First-principles data

optB86b-vdW predicts that BiCu (Cmcm, #63) has a volume per atom of 23.1 A^3/atom.
r²SCAN predicts that Yb$_2$Si (Fm$\bar{3}$m, #225) has a volume per atom of 28.0 A^3/atom.
r²SCAN predicts that InRuCaGe$_2$ (P2$_1$/m, #11) (spin-restricted) has a volume per atom of 20.8 A^3/atom.
r²SCAN gives Hf5C2 (Cm) a volume per atom of 17.1 A^3/atom.
vdW-DF3-opt2 predicts that Sb2Te2S (Pnma) has a volume per atom of 30.9 A^3/atom.
r²SCAN predicts that CaFe15As32 (C2/m) has a volume per atom of 16.3 A^3/atom.
r²SCAN+U predicts that BiWO4 (P21) has a volume per atom of 13.8 A^3/atom.
r²SCAN+rVV10 predicts that CuS2 (C2/m) has a volume per atom of 16.4 A^3/atom. Measurements on CuS2 (P21) find a volume of 15.50 Å³/atom (293 K, diffraction).
r²SCAN+rVV10 predicts that Bi$_2$AgSbO$_6$ (P2$_1$/c, #14) has a volume per atom of 15.1 A^3/atom.
r²SCAN gives BaCo4Pt2 (C2/m) a volume per atom of 17.6 A^3/atom.
r²SCAN+U predicts that Mn$_2$SiO$_6$ (C2/m, #12) has a volume per atom of 9.1 A^3/atom.
r²SCAN gives Sn$_3$Ca$_3$O$_4$ (P$\bar{3}$m1, #164) a volume per atom of 18.2 A^3/atom.
r²SCAN gives WFeBa$_3$N$_5$ (C2/c, #15) a volume per atom of 18.5 A^3/atom.
r²SCAN predicts that MoAuN (P2$_1$/m, #11) has a volume per atom of 12.8 A^3/atom.
r²SCAN predicts that Ba2GaO3 (P-1) has a volume per atom of 19.8 A^3/atom.
r²SCAN gives La2SiO5 (C2/c) (no spin) a volume per atom of 15.4 A^3/atom.
r²SCAN+rVV10 gives CuSe (Pmmn, #59) (spin-restricted) a volume per atom of 19.2 A^3/atom. In experiments on CuSe (P63/mmc), the volume is 19.31 Å³/atom (diffraction).
r²SCAN gives Ga$_9$Rh$_3$Sc$_2$ (C2/c, #15) a volume per atom of 15.8 A^3/atom.
r²SCAN+U predicts that VTiO$_3$ (R$\bar{3}$, #148) has a volume per atom of 10.5 A^3/atom.
r²SCAN+rVV10 predicts that ScAsTe (Pnma, #62) has a volume per atom of 22.2 A^3/atom.
r²SCAN predicts that Ga$_3$Ni$_6$CoLi$_2$ (P$\bar{3}$m1, #164) has a volume per atom of 11.3 A^3/atom.
r²SCAN+rVV10 gives PtMoO5 (Cmcm) a volume per atom of 12.0 A^3/atom.
r²SCAN+U gives FeO (C2/c, #15) a volume per atom of 10.5 A^3/atom. Measurements on FeO (R-3m) find a volume of 10.05 Å³/atom (10 K, diffraction).
r²SCAN gives Co$_2$FeNb$_2$Sb$_3$ (R3m, #160) a volume per atom of 19.5 A^3/atom.